Simulation summary

Compound, Symmetry, Case, Functional, Remark, Result, lab value
barium monosilicide, #63, compare: elements, RPBE, -, volume calculated with the RPBE functional 32.81 Å3/atom; ΔEf (RPBE) -0.413 eV/atom, "volume 30.97 Å³/atom (diffraction), formation enthalpy -100 kJ/mol, or -0.519 eV per atom (give or take 0.03, by Knudsen effusion)"
PbAl2Ge2O8, #14, -, r2SCAN+rVV10, -, formation energy per atom -2.35 eV/atom, -
calcium titanium nitride Ca5Ti2N6, #15, -, "the study of doping limits (r2SCAN, against HSE06's band edges)", -, n-type pinning energy below the CBM -0.18 eV; EF − EV at the p-type doping limit 1.00 eV, -
Tl2CdSnTe4, I-42m, -, a search for surface states (r2SCAN+rVV10), "may differ on a face or cut of like energy; a narrow gap among heavy atoms, without spin-orbit coupling", calculated band gap narrowing due to unoccupied surface states 0.00 eV; calculated extent of occupied surface states into the band gap 0.00 eV; calculated energy range of the band gap covered by surface states 0.00 eV, -
Hf2TiO6, P21/c, -, DD-r2SCANH with spin-orbit coupling, -, calculated band-gap energy 5.42 eV, -
Sr-Hg-In compound SrHg2In2, #139, -, r2SCAN+rVV10, -, bulk modulus B 51 GPa, -
barium aluminum germanide Ba2AlGe2, #12, -, r2SCAN meta-GGA, -, density ρ 4.76 g/cm³; energy relative to competing phases 32 meV per atom; crystal binding energy relative to isolated atoms 3.68 eV/atom; N(EF) 0.21 per eV per atom, -
indium monoiodide, #63, -, HSE06 hybrid DFT, -, calculated band-gap energy 1.41 eV, -
aluminum ruthenium oxide Al2RuO6, #136, -, r2SCAN meta-GGA, -, density ρ 4.91 g/cm³; energy relative to competing phases 50 meV per atom; crystal binding energy relative to isolated atoms 5.59 eV/atom; N(EF) 0.21 per eV per atom, -
WZ indium monophosphide, -, Cu interstitial, r2SCAN+rVV10, may include the filling of a band, E_bind (single Cu interstitial) -1.98 eV, -
rock-salt barium monosulfide, #225, (100)-oriented surface, "DD-RSH-CAM, as a correction to r2SCAN", -, DD-RSH-CAM ionization energy (IE) of the lowest-energy facet 5.43 eV; electron affinity χ calculated with DD-RSH-CAM 1.52 eV, "BaS (cubic, Fm-3m): ionisation energy 4.9 eV (298 K, photoelectric threshold), electron affinity 0.84 eV (800 K)"
Ag2GeTeS2, #44, -, r2SCAN+rVV10, -, total magnetic moment per atom 0.00 Bohr magnetons per atom, -
AgIn2SbTe2, #8, -, r2SCAN+rVV10, -, density ρ 5.82 g/cm³; energy relative to competing phases 27 meV per atom; crystal binding energy relative to isolated atoms 2.98 eV/atom, -
strontium indium ruthenium oxide Sr2InRuO6, #14, (10-1)-oriented surface, r2SCAN meta-GGA, -, γ_surf 1.35 J/m2, -
titanium rhodium indium antimonide Ti4Rh4InSb3, #215, -, r2SCAN meta-GGA, -, density ρ 7.83 g/cm³; energy relative to competing phases 85 meV per atom; crystal binding energy relative to isolated atoms 4.99 eV/atom; N(EF) 0.33 per eV per atom, -
lanthanum molybdenum oxide LaMoO4, #88, -, DFT (PBEsol), -, total magnetic moment per atom 0.00 Bohr magnetons per atom, -
Rh7Sn, Fm-3m, -, r2SCAN meta-GGA, -, formation energy per atom -0.14 eV/atom, -
HgCd2Te2Se, #119, neutral Cd vacancy, r2SCAN+rVV10, -, change in net magnetic moment per vacancy 0.00 Bohr magnetons, -
half-Heusler ZrIrSb, -, -, r2SCAN meta-GGA, -, bulk modulus B 162 GPa, -
Y-Mg-Cu compound Y2MgCu2, #127, (310)-oriented surface, r2SCAN meta-GGA, -, γ_surf 1.20 J/m2, -
niobium tungsten silicide Nb4WSi3, #140, (211)-oriented surface, r2SCAN meta-GGA, -, γ_surf 2.52 J/m2, -
manganese chromium nitride Mn31CrN32, #139, -, r2SCAN meta-GGA, -, density ρ 6.22 g/cm³; energy relative to competing phases 2 meV per atom; crystal binding energy relative to isolated atoms 4.61 eV/atom; N(EF) 0.30 per eV per atom, -
Sc3Te2S2, #12, -, r2SCAN meta-GGA, -, formation energy per atom -1.79 eV/atom, -
β-K2SO4-type thallous selenate, -, "gap: G0W0, wavelength: 589, thickness: 500", "r2SCAN+rVV10 with independent particles and G0W0's gap, at 589 nm", -, refractive index at 589 nm (for photon energies below the direct gap) 1.98; Δn at 589 nm (for hν < direct Eg) 0.034, -
NbSeS, #58, (010)-oriented surface, r2SCAN+rVV10, -, γ_surf 0.19 J/m2, -
barium chromium oxide Ba3CrO6, #148, -, DFT (PBEsol), -, density ρ 5.99 g/cm³, -
tristrontium diarsenate, #166, -, r2SCAN meta-GGA, -, total magnetic moment per atom 0.00 Bohr magnetons per atom, -
sodium strontium gallium antimonide Na3Sr3GaSb4, #186, -, HSE06 hybrid DFT, -, cell volume per atom 32.8 Å3/atom, -
vanadium nickel germanide VNi6Ge, #225, without spin polarization, r2SCAN meta-GGA, -, density ρ 9.02 g/cm³; crystal binding energy relative to isolated atoms 4.72 eV/atom; N(EF) 1.10 per eV per atom, -
V-W-Mo compound V3W4Mo4, #12, -, r2SCAN meta-GGA, -, density ρ 12.74 g/cm³; energy relative to competing phases 16 meV per atom; crystal binding energy relative to isolated atoms 6.31 eV/atom; N(EF) 0.44 per eV per atom, -
Ta-W compound Ta5W3, #229, without spin polarization, r2SCAN+rVV10, -, elastic shear modulus 67.9 GPa; Young's modulus 187 GPa, -
ordered HfGe0.5Si1.5, #20, -, r2SCAN meta-GGA, -, elastic shear modulus 106 GPa; Young's modulus 252 GPa, -